First-principles data

Ga1 Mg1 O4 Sc1 (No. 160), (112̄0) slab, slab thickness = 6.6 Å by GGA-PBE → E_vac − E_VBM 5.7 eV
WMoO4 (Cm), sheet, 1 layer by PBE+D3(BJ) → E_vac − E_VBM 6.5 eV
4H-ZnS (No. 186), (101̄0) slab, slab thickness = 16.7 Å by r²SCAN → E_vac − E_VBM 6.1 eV; vs experiment: ZnS (phase not stated): ionisation energy = 7.5 eV (photothreshold)
Al2 As3 Ga1 (No. 119), (100) slab, slab thickness = 6.1 Å by revPBE → E_vac − E_VBM 5.1 eV
Bi1 Sb1 Se1 Te2 (No. 11), nanosheet, number of layers: 3 by HSE06@PBE → E_vac − E_VBM 5.0 eV
WS2 (P63/mmc), sheet, 4 layers by LDA → E_vac − E_VBM 5.3 eV; vs experiment: WS2 (R3m): ionisation energy = 5.74 eV (film, 1 layer)
NaAlSSe (R3m), (11-20) surface, 16.2 Å film by r²SCAN → E_vac − E_VBM 5.1 eV
Cu3 In2 O6 Sc1 (No. 12), (010) slab, slab thickness = 14.8 Å by PBE+U → E_vac − E_VBM 4.4 eV
Al1 B3 N2 P2 (No. 8), nanosheet, number of layers: 1 by PBEsol+D3 → E_vac − E_VBM 5.3 eV
baddeleyite (ZrO₂), (001) slab, slab thickness = 7.8 Å by LDA → E_vac − E_VBM 7.4 eV
As2 Ca1 Ga2 (No. 166), (112̄0) slab, slab thickness = 8.1 Å by GGA-PBEsol → E_vac − E_VBM 3.8 eV
Ga1 In1 Se2, nanosheet by GGA-PBEsol (remark: doubtful) → E_vac − E_VBM 6.1 eV
TiO₂-II, (100) slab, slab thickness = 6.9 Å by GGA-PBE → E_vac − E_VBM 7.8 eV; vs experiment: TiO2 (anatase, I41/amd): ionisation energy = 7.3 eV (valence band maximum relative to vacuum)
WSe2, sheet by HSE06@PBE → E_vac − E_VBM 5.2 eV
cubic Ca₂Si, (111) slab, slab thickness = 4.1 Å by HSE06@PBE → E_vac − E_VBM 2.9 eV
Hg1 Te2 Zn1 (No. 160), (112̄0) slab, slab thickness = 6.7 Å by HSE → E_vac − E_VBM 5.5 eV
Ge3 Sn1 (No. 164), (101̄0) slab, 10.8 Å film with H-terminated surfaces by HSE → E_vac − E_VBM 4.7 eV
Bi2 Ge1 Te4 (No. 166), nanosheet, number of layers: 1 by SCAN → E_vac − E_VBM 5.3 eV
Se4 Ti3 (No. 176), (0001) slab, slab thickness = 5.3 Å by GGA-PBE → E_vac − E_VBM 4.5 eV
Zn3SSeTe (Cm), (010) surface, 8.2 Å film by PBE+D3(BJ) → E_vac − E_VBM 5.6 eV
beta-TaNO, (001) slab, slab thickness = 10.3 Å by PBE0@PBE → E_vac − E_VBM 8.0 eV
CdZnTe2 (I-42d), (110) surface, 11.1 Å film by GGA-PBEsol → E_vac − E_VBM 5.2 eV
Al5 N1 P4 (No. 44), (100) slab, slab thickness = 5.6 Å by GGA-PBE → E_vac − E_VBM 5.4 eV
BiSb3Se2Te4, sheet by r²SCAN → E_vac − E_VBM 5.2 eV
rhombohedral MoS₂, nanosheet, number of layers: 3 by HSE06@PBE (remark: doubtful) → E_vac − E_VBM 5.3 eV; vs experiment: MoS2 (2H monolayer, P63/mmc): ionisation energy = 6.02 eV (monolayer, UPS)
vacancy-ordered double perovskite Cs₂SnI₆, (111) slab, slab thickness = 13.9 Å by AM05 → E_vac − E_VBM 5.4 eV; vs experiment: Cs2SnI6 (Fm-3m): ionisation energy = 5.94 eV (powder, 300 K, UPS)
Hf1 S4 Sn1 (No. 10), nanosheet, number of layers: 1 by rev-vdW-DF2 → E_vac − E_VBM 6.7 eV
W2MoS3Se3, sheet by HSE03 (remark: doubtful) → E_vac − E_VBM 5.6 eV
Hf1 Se4 Zr1 (No. 119), (100) slab, slab thickness = 10.5 Å by GGA-PBE → E_vac − E_VBM 5.7 eV
rock-salt RbCl (Fm-3m), (001) surface, 16.4 Å film by GGA-PBEsol → E_vac − E_VBM 6.1 eV
zinc-blende GaN, (110) slab, slab thickness = 7.9 Å by GGA-PBEsol → E_vac − E_VBM 5.8 eV; vs experiment: GaN (P63mc): ionisation energy = 7.5 eV (p-type; sum of electron affinity and band gap)
Ag2S (Cmcm), (100) surface, 9.3 Å film by r²SCAN → E_vac − E_VBM 5.8 eV